Calculated properties

We ran GGA-PBEsol on tetragonal Ge9C in I-4, No. 82 and found that its formation energy per atom is 0.2 eV/atom. We ran HSE on cubic Ba2WTiO6 in Fm-3m, No. 225 and found that its calculated VBM–CBM gap is 0.0 eV. When orthorhombic MnOs6Ga6 in Immm, No. 71 (lattice parameters set to MnFe6Ga6 values) is calculated with r²SCAN, the net magnetic moment μ is 0.3 μB per atom. We ran GGA-PBEsol on Ni2CuSn in Fm-3m (+3% uniaxial strain along [110], other dimensions held) and found that its DOS within ~0.2 eV of EF is 0.562 states/eV per atom, its mean Fermi velocity ⟨vF⟩ is 5.970 10⁵ m/s, its E_strained − E_unstrained is 9.134 meV per atom and its axial stress under uniaxial loading (tensile positive) is 7.281 GPa. When orthorhombic Cs3KRb2O6 in Imm2, No. 44 (+1.2% (001) biaxial strain) is calculated with HSE, the calculated VBM–CBM gap is 3.1 eV. When tetragonal TaV2Ge2 in P4/mbm, No. 127 (+2% strain along [100], no Poisson relaxation) is calculated with LAK, the DOS within ~0.2 eV of EF is 0.677 states/eV per atom, the E_strained − E_unstrained is 1.431 meV per atom and the axial stress under uniaxial loading (tensile positive) is 3.375 GPa. We ran SevenNet-l3i5 (machine-learned potential) on Y3FeMg5 in P-62m (remark: not the ground state; doubtful: it relaxed to a cell whose proportions differ from the given one's by over 8%) and found that its bulk modulus B is 46 GPa. We ran PBEsol+DMFT on cubic ordered Ga0.5Al0.5Ni in Fm-3m, No. 225 and found that its maximum PM-phase persistent d-shell moment is 0.037 Bohr magnetons, its largest instantaneous d-shell moment m_inst is 0.941 Bohr magnetons and its effective mass enhancement is 1.176. We ran GLLB-SC on monoclinic Cd6S2Se3Te in Pm, No. 6 ([001] axis strained uniaxially by -1.6%) and found that its electron effective mass m* is 0.11 m₀. Experimentally, CdSe (P63mc) has a formation enthalpy of -32.6 kcal/mol (300 K). We ran r2SCAN+D3(BJ) on hexagonal CdSe in P6_3/mmc, No. 194 (C2/m starting geometry) and found that its formation energy per atom is -0.6 eV/atom. We ran GGA-PBEsol on Zn2SnTe3 in P-3m1 and found that its c33 is 90.44 GPa, its c44 is 30.38 GPa, its ν (Hill average) is 0.304, its speed of sound (longitudinal, polycrystalline) is 3.664 km s⁻¹, its polycrystalline shear wave velocity is 1.945 km s⁻¹ and its θD from elastic constants is 221.2 K. Experimentally, Zn2SiO4 (Imma) has a volume of 9.90 Å³/atom (diffraction). When Zn2SiO4-V in Imma is calculated with r²SCAN, the cell volume per atom is 10 Å3/atom.